Simulation summary

We ran SCAN on GaInAl4P4As2 [Cm, No. 8] and found that its directional harmonic mean hole mass ⟨1/m$_{h}$*⟩⁻¹ is 0.281 m_0.
Experimentally, K2MoOCl5 (Pnma) has a volume of 25.21 Å³/atom (diffraction). We ran SevenNet-l3i5+D3(BJ) (machine-learned potential) on K2MoOCl5 [I4mm] and found that its volume is 25.8 Å3/atom.
When Al$_{3}$RhCa$_{4}$ [Pmm2] is calculated with r²SCAN, the density ρ is 2.669 g/cc, the mean nearest-neighbor separation is 2.838 Å, the cell parameter a is 4.331 Å, the length of lattice vector b is 4.368 Å, the unit-cell parameter c is 11.32 Å and the ⟨d⟩ from the Al site to its 2 NNs is 2.574 Å.
When SnHgAu$_{2}$SSe$_{3}$ [Cm] (on the lattice of Ag2HgSnSSe3) is calculated with PBEsol (remark: doubtful), the mean nearest-neighbor separation is 2.501 Å.
When PdIn2F5 [P4/mmm] (-1% biaxial strain in the (001) plane) is calculated with r²SCAN, the near-Fermi-level density of states (DOS, window half-width ≈ 0.2 eV) is 0.070 states/eV per atom, the strain energy is 1.075 meV per atom and the average in-plane stress (σ$_{xx}$ + σ$_{yy}$)/2 (tensile > 0) is -0.453 GPa.
We ran DD-RSH-CAM on C$_{14}$H$_{18}$Au$_{2}$Cl$_{4}$N$_{2}$ [C2/m] (+1.5% biaxial strain in the (001) plane) and found that its calculated E$_{g}$^dir is 4.191 eV.
We ran r²SCAN on Al$_{5}$Cu$_{4}$ [P$\bar{1}$] and found that its volume is 13.5 Å3/atom.
We ran r²SCAN on GaFeMnV [F$\bar{4}$3m] (+3.6% uniaxial strain along [111]) (remark: doubtful) and found that its uniaxial stress (tension positive) is 7.320 GPa.
When unstrained In2NiYb (Cmcm) is measured, the volume is 21.08 Å³/atom (diffraction). We ran PBEsol on In$_{2}$NiYb [Cmcm] (-1% uniaxial strain along [010]) and found that its volume is 20.1 Å3/atom.
When Ba2SrAu [Pmmn] is calculated with PBEsol, the near-Fermi-level density of states (DOS, window half-width ≈ 0.2 eV) is 1.060 states/eV per atom.
We ran PBEsol on BaNiSn2 [Cmcm] (remark: without LO-TO splitting) and found that its maximum zone-center phonon frequency (no LO-TO splitting) is 207 cm-1.
When WMoO$_{5}$ [Amm2] is calculated with GAM, the near-Fermi-level density of states (DOS, window half-width ≈ 0.2 eV) is 0.321 states/eV per atom.
When RbKSrCr2O8 [R3m] (+4.5% biaxial strain in the (0001) plane, other dimensions held) is calculated with r2SCAN+rVV10, the average electron effective mass is 3.07 m_0.
We ran r²SCAN on Sc$_{4}$As$_{3}$ [R$\bar{3}$m] (at 4 GPa) and found that its cell parameter a is 3.929 Å, its unit-cell parameter c is 31.89 Å, its density ρ is 4.726 g/cc, its mean nearest-neighbor separation is 2.629 Å and its mean first-shell distance at the Sc site is 2.682 Å.
When 3R-Lu$_{2}$CCl$_{2}$ (+1% uniaxial strain along [1-100]) is calculated with r2SCAN+D3(BJ), the directional harmonic mean hole mass ⟨1/m$_{h}$*⟩⁻¹ is 1.027 m_0, the strain energy is 0.754 meV per atom and the uniaxial stress (tension positive) is 1.520 GPa.
We ran BLYP on VAlO$_{4}$ [Cmcm] and found that its formation energy per atom is -2.84 eV per atom.
We ran PET-OMat-S (machine-learned potential) on FeTi$_{5}$ [Cmmm] and found that its incompressibility is 120 GPa.
We ran MACE-MPA-0 (machine-learned potential) on InAsS$_{2}$ [R$\bar{3}$m] and found that its volume is 24.1 Å3/atom.
In experiments on unstrained CoLaGe (P4/nmm), the volume is 20.60 Å³/atom (diffraction). When CoLaGe [P4/nmm] (-2.25% biaxial strain in the (001) plane) is calculated with r²SCAN (remark: doubtful: it relaxed to a cell whose proportions differ from the given one's by over 8%), the volume is 20.8 Å3/atom.
Experiment gives unstrained Na4HgP2 (R-3m) a highest zone-centre phonon of 350 cm⁻¹ (powder, far-infrared absorption). When Na4HgP2 [R-3m] (+1.5% uniaxial strain along [0001], other dimensions held) is calculated with PBEsol (remark: without LO-TO splitting), the maximum zone-center phonon frequency (no LO-TO splitting) is 329 cm-1.
When Hg$_{5}$Cd$_{2}$S$_{4}$Se$_{3}$ [R3m] is calculated with PBEsol, the volume is 26.8 Å3/atom.
We ran PBEsol+DMFT on Sn$_{3}$PdPt$_{2}$LaCa$_{2}$ [Amm2] and found that its calculated band gap is 0.00 eV.
When P4SeO7 [P-1] is calculated with PBEsol+D3, the calculated band gap is 3.27 eV.
When Zn$_{6}$CdTe$_{7}$ [R3m] is calculated with Stillinger-Weber (force field) (remark: without LO-TO splitting), the maximum zone-center phonon frequency (no LO-TO splitting) is 276 cm-1.
We ran MS-B86bl on Zr5MnSb3 [P63/mcm] (spins ferromagnetic) and found that its net spin moment is 0.27 Bohr magnetons per atom.
We ran r²SCAN on Sc3Ru2Ga [P4/mmm] (-1% biaxial strain in the (001) plane) and found that its volume is 17.0 Å3/atom.
When La$_{2}$CCl$_{2}$ [P$\bar{3}$m1] is calculated with rVV10 (remark: without LO-TO splitting), the maximum zone-center phonon frequency (no LO-TO splitting) is 426 cm-1.
When SnCd$_{2}$MgO$_{4}$ [Imm2] is calculated with r²SCAN, the longest Mg–X distance (X = first-shell neighbor) is 2.006 Å.
We ran LDA on BaO4 [P2/m] and found that its lowest q = 0 optical phonon frequency ν$_{opt}$ (minus sign if imaginary) is -50.01 cm-1.
When In$_{6}$NSb$_{2}$PAs$_{2}$ [Cm] (+1.2% biaxial strain in the (001) plane) is calculated with MACE-MPA-0 (machine-learned potential), the strain energy is 1.853 meV per atom and the average in-plane stress (σ$_{xx}$ + σ$_{yy}$)/2 (tensile > 0) is 0.872 GPa.
We ran r²SCAN on AgCuSb$_{2}$O$_{4}$ [Pmn2$_{1}$] and found that its density ρ is 6.763 g/cc, its mean nearest-neighbor separation is 2.031 Å, its cell parameter a is 3.402 Å, its length of lattice vector b is 5.437 Å, its unit-cell parameter c is 12.72 Å and its mean first-shell distance at the O site is 2.176 Å.
When BiScMg$_{2}$O$_{6}$ [R3] is calculated with mBJ, the average electron effective mass is 0.89 m_0.